Compound; Symmetry; Case; experimental value; Functional; Remark; Result
NaBi; P4/mmm; (110) surface, 12.0 Å film; -; AM05; -; workfunction 3.17 eV
CoNiAl2; P21; (100) surface, 13.8 Å film; -; PBE; -; DOS within ~0.2 eV of EF 0.691 states/eV per atom
WC-type NbN; -; -; volume 10.44 Å³/atom (diffraction); PBE; -; mean atomic volume 10.9 Å^3/atom
Ti2HfCN2; Imm2; Nb substituting for Ti (site 2 of 2), 1 in 10; -; r²SCAN; -; substitution energy E_sub 1.21 eV
tetragonal Fe3Co2Ni; No. 123; point defect Fe_Co^0, 24-atom cell, from the pure elements; -; MACE-MPA-0 (machine-learned potential); -; ΔEf 0.08 eV
trigonal ordered In0.5Al0.5As0.5P0.5 (11-20) surface; No. 156; 8.2 Å film; -; PBEsol; -; E_vac − E_CBM 3.71 eV
Heusler ZrCo2Sn; No. 225; -; -; PBEsol; doubtful; spin polarisation in the vicinity of the Fermi level 43.13 %
hexagonal TaMoS4; No. 187; point defect P_S (next to 3 Mo), 1 in 36; -; PBE+D3(BJ); -; DOS within ~0.4 eV of EF 0.379 states/eV per atom
trigonal AgCuI2 (11-20) surface; No. 156; 6.5 Å film; -; PBE; doubtful: it includes the strain energy of another functional's geometry; E_surf 0.02 J/m^2
ZrMoN2; P-6m2; (11-20) surface, 4.5 Å film; -; PBE; -; "avg. NN distance rNN 2.057 Å; slab thickness between the outermost nuclei 3.049 Å; shortest nearest-neighbor distance 2.028 Å"
GaAl4As5; Imm2; (100) surface, 8.1 Å film; -; RPBE; doubtful: it includes the strain energy of another functional's geometry; E_surf 0.61 J/m^2
cubic Nb6AlAu; No. 200; -; -; LDA; doubtful; DOS within ~0.4 eV of EF 1.273 states/eV per atom
ferroelectric LiTaO3; R3c; Mn substituting for Li, 1 in 8; -; PBE; -; "cell parameter a 5.230 Å; c-axis length 13.95 Å; average nearest-neighbor distance at the 6-coordinate dopant site 2.225 Å; change in average atomic volume 1.594 %"
cubic In4AsN3; No. 221; -; -; PBE; doubtful; DOS within ~0.4 eV of EF 0.231 states/eV per atom
InSb; -; point defect In_Sb^0, 32-atom cell, Sb-rich; -; PET-OMat-S (machine-learned potential); -; ΔEf 1.47 eV
TaVN2; P-6m2; (11-20) surface, 7.1 Å film; -; PBEsol; -; E_surf 3.29 J/m^2
trigonal ordered SnS1.25Se0.75; No. 156; -; -; PBE+D3(BJ); -; wavenumber of the lowest-lying optical phonon at the Brillouin zone centre (negative if imaginary) 64.96 cm-1
tetragonal ordered Mg0.5Cd0.5O; No. 123; -; -; PBE; -; "cell parameter a 3.231 Å; c-axis length 4.569 Å; ρ 5.873 g cm⁻³; avg. NN distance rNN 2.285 Å; shortest nearest-neighbor distance 2.285 Å"
K; Im-3m; -; volume 75.62 Å³/atom (diffraction); MACE-MPA-0 (machine-learned potential); -; mean atomic volume 74.8 Å^3/atom
tetragonal NiAl4 (110) surface; No. 87; 17.3 Å film; -; PBE+D2; -; DOS within ~0.2 eV of EF 0.478 states/eV per atom
monoclinic ordered In0.75Ga0.25As; No. 6; -; -; PET-MAD-S 1.6 (machine-learned potential); -; mean atomic volume 27.0 Å^3/atom
V2F3Br3; -; two-dimensional crystal; -; PBE; doubtful; workfunction 5.81 eV
monoclinic ordered Hg0.4Zn0.6Te0.2S0.4Se0.4; No. 6; -; -; PBE; -; "average nearest-neighbor distance around S (CN = 4) 2.484 Å; average nearest-neighbor distance around Te (CN = 4) 2.718 Å"
NaCl-type CsCl; -; point defect Rb_Cs, 1 in 16; -; r²SCAN; -; "cell parameter a 6.985 Å; average nearest-neighbor distance at the 6-coordinate dopant site 3.402 Å; change in average atomic volume -0.991 %"